Q: What does r2SCAN+rVV10 give for Tl3CeAc2Te6 (C2/m)?
A: The mean atomic volume is 38.7 Å³/atom.

Task: estimate the r2SCAN+rVV10 result for Ba3GaAs3 (Cmce).
Answer: mean atomic volume 32.4 Å³/atom
Measurements on Ba3GaAs3 (Pnma) find a volume of 32.41 Å³/atom (200 K, diffraction).

Task: estimate the DFT (r2SCAN) result for NaPbBrF2 (P4mm).
Answer: mean atomic volume 22.6 Å³/atom

Task: estimate the r2SCAN+U result for Fe2Mo2O7(SeO3)2·H2O (C2/c).
Answer: mean atomic volume 12.4 Å³/atom
As measured, Fe2Mo2O7(SeO3)2·H2O (C2/c) has a volume of 12.29 Å³/atom (293 K, diffraction).

Task: estimate the r2SCAN+rVV10 result for Sr8As2N3 (C2/m).
Answer: mean atomic volume 28.9 Å³/atom

Q: What does DFT (r2SCAN) give for La4RuRh (P2_1/c)?
A: The mean atomic volume is 32.5 Å³/atom.

Task: estimate the r2SCAN+rVV10 result for K2NaAcBr6 (P2_1/c).
Answer: mean atomic volume 34.6 Å³/atom

Task: estimate the DFT (r2SCAN) result for Bi5Cu2O12 (C2/m).
Answer: mean atomic volume 13.4 Å³/atom